First-principles data

WC run on As2FePdSr (F222) finished: net moment = 0.00 μB/atom
DFT-r2SCAN run on ordered Ba1.5Sr0.5VO4 (Amm2) finished: net moment = 0.14 μB/atom
TASK run on monoclinic BiMnO3 (C2/c), spins alternating (100) planes finished: net moment = 0.20 μB/atom; vs measured: BiMnO3 (monoclinic perovskite, C2/c): saturation moment per atom = 0.78 μB (ceramic, 5 K, magnetization)
DFT-PBEsol run on TiCo2 (C2/m) (remark: doubtful) finished: net moment = 0.02 μB/atom